Task: estimate the DFT (PBEsol) result for Sn4GeTe5 in #139 (remark: without LO-TO splitting).
Answer: highest phonon wavenumber at q = 0 (without LO–TO splitting) 127 cm^-1

Task: estimate the PET-OMat-S (machine-learned potential) result for CoNb7 in #229 (remark: without LO-TO splitting).
Answer: highest phonon wavenumber at q = 0 (without LO–TO splitting) 237 cm^-1

Task: estimate the SevenNet-l3i5 (machine-learned potential) result for Al2In3N4Sb in #160 (remark: without LO-TO splitting).
Answer: highest phonon wavenumber at q = 0 (without LO–TO splitting) 579 cm^-1

Task: estimate the SevenNet-l3i5 (machine-learned potential) result for ScBa2O4 in #139 (remark: without LO-TO splitting).
Answer: highest phonon wavenumber at q = 0 (without LO–TO splitting) 446 cm^-1

Q: What does MACE-MPA-0 (machine-learned potential) give for Sr2Cu2CdO2Se2 in I4/mmm (remark: without LO-TO splitting)?
A: The highest phonon wavenumber at q = 0 (without LO–TO splitting) is 580 cm^-1.

Task: estimate the PET-OMat-S (machine-learned potential) result for Ag2ZnSnSe2Te2 in C2 (remark: without LO-TO splitting).
Answer: highest phonon wavenumber at q = 0 (without LO–TO splitting) 199 cm^-1

Q: What does DFT (PBEsol) give for Sc3Cu2Zn in P4/mmm (remark: without LO-TO splitting)?
A: The highest phonon wavenumber at q = 0 (without LO–TO splitting) is 234 cm^-1.

Task: estimate the DFT (PBEsol) result for NbIrGe in P-42m (remark: without LO-TO splitting).
Answer: highest phonon wavenumber at q = 0 (without LO–TO splitting) 287 cm^-1

Task: estimate the DFT (PBEsol) result for TiAgCo2 in P4/mmm (remark: without LO-TO splitting).
Answer: highest phonon wavenumber at q = 0 (without LO–TO splitting) 271 cm^-1

Q: What does DFT (PBEsol) give for Ca3GeO5 in #215 (remark: without LO-TO splitting)?
A: The highest phonon wavenumber at q = 0 (without LO–TO splitting) is 754 cm^-1.

Task: estimate the MACE-MPA-0 (machine-learned potential) result for Pb2Ba2As2O in #139 (remark: without LO-TO splitting).
Answer: highest phonon wavenumber at q = 0 (without LO–TO splitting) 159 cm^-1

Task: estimate the PET-OMat-S (machine-learned potential) result for SnCo7 in #225 (remark: without LO-TO splitting).
Answer: highest phonon wavenumber at q = 0 (without LO–TO splitting) 297 cm^-1

Task: estimate the PET-OMat-S (machine-learned potential) result for SnPt2Mn in #225 (remark: without LO-TO splitting).
Answer: highest phonon wavenumber at q = 0 (without LO–TO splitting) 166 cm^-1

Task: estimate the DFT (r2SCAN) result for Cd5Sr in #216 (remark: without LO-TO splitting).
Answer: highest phonon wavenumber at q = 0 (without LO–TO splitting) 167 cm^-1

Q: What does SevenNet-0 (machine-learned potential) give for Fe2NbTi3 in #123 (remark: without LO-TO splitting)?
A: The highest phonon wavenumber at q = 0 (without LO–TO splitting) is 277 cm^-1.

Q: What does CHGNet 0.3.0+D3(BJ) (machine-learned potential) give for tetragonal urea (CH4N2O) (pressure: 2 GPa) (remark: without LO-TO splitting)?
A: The highest phonon wavenumber at q = 0 (without LO–TO splitting) is 3407 cm^-1.
Measurements on CH4N2O (P-421m) find a highest zone-centre phonon of 3453 cm⁻¹ (film, FTIR transmission).